DFT results

At the optB86b-vdW+U level, trigonal Li2 Mn1 N2 [P-3m1] shows a maximum local spin moment of 3.291 μ_B.
At the revPBE level, cubic Hf1 O6 Sn1 Sr2 [Fm-3m] shows a cell volume per atom of 14.4 Å³ per atom.
At the RPBE level, tetragonal Ge1 O4 Ti1 [P-421m] shows a hole conductivity effective mass (directional harmonic mean) of 1.708 m_e.
At the PET-OMAD-S (machine-learned potential) level, tetragonal Al1 Hg1 Te4 Tl1 [I-4] shows a G_VRH of 13.65 GPa, a Young's modulus (Voigt–Reuss–Hill average) of 35.05 GPa, an elastic stiffness coefficient c11 of 39.42 GPa, an elastic stiffness coefficient c12 of 24.79 GPa, an elastic stiffness coefficient c13 of 19.99 GPa and an elastic stiffness coefficient c33 of 35.84 GPa.
At the PBE+U level, tetragonal Cs2 F6 K1 Mn1 [I4/mmm] shows a net magnetic moment μ of 0.40 Bohr magnetons per atom.
According to LDA+U, rhombohedral Bi2 O6 Pb1 Ti1 [R3] (biaxially strained by +2% in the (0001) plane) has a cell volume per atom of 14.6 Å³ per atom.
According to GGA-PBEsol, hexagonal C1 N2 Nb2 V1 [P-6m2] (remark: doubtful) has an unscreened plasma frequency along c of 1.712 eV.
At the LDA level, C54 TiGe2 (under biaxial strain of -2.25% in the (001) plane, other dimensions fixed) shows a density of states N(E) averaged over approximately E_F ± 0.2 eV of 0.369 states/eV per atom.
According to rev-vdW-DF2, a freestanding sheet of ordered WSnS0.5Te3.5 has a density of states N(E) averaged over approximately E_F ± 0.2 eV of 0.460 states/eV per atom.
According to PBE+D3(BJ), rock-salt AgCl [Fm-3m] (+2.4% biaxial strain in the (111) plane, other dimensions held) (remark: without LO-TO splitting) has a highest-frequency Γ mode without LO–TO splitting of 98 1/cm. Experimentally, unstrained AgCl (Fm-3m) has a highest zone-centre phonon of 105 cm⁻¹ (290 K, far-infrared reflection).
According to GGA-PBE, Al2PSb [R3m] (+2.4% shear strain between [1-100] and [11-20]) has an average nearest-neighbor distance of 2.463 Å, a d_min(P–first shell) of 2.387 Å and a maximum first-shell P–neighbour separation r_max of 2.504 Å.
According to GGA-PBE, InTe [Fm-3m] (at 1.5 GPa) has an a-axis length of 6.214 Å, a mass density of 6.709 g/cm3, an average nearest-neighbor distance of 3.107 Å, a d_min(Te–first shell) of 3.107 Å, a maximum first-shell Te–neighbour separation r_max of 3.107 Å and a relative change in volume ΔV/V_0 of -3.417 %. Experimentally, InTe (Fm-3m) at ambient pressure has a = 6.177 Å (298 K). Experimentally, InTe (tetragonal, I4/mcm) at ambient pressure has a density of 6.29 g/cm³.